First-principles data

We ran r2SCAN meta-GGA on AgAsSe₂ (R-3m, #166) (external pressure of 1.5 GPa) and found that its lattice constant a is 3.870 Å, its lattice constant c is 19.43 Å, its density is 6.734 g/cm³, its mean distance to the nearest neighbour is 2.737 Å, its shortest distance from As to its first shell of neighbours is 2.714 Å and its longest distance from As to its first shell of neighbours is 2.714 Å. Measurements on AgAsSe2 (R-3m) at ambient pressure find a = 3.915, c = 20.376 Å (diffraction).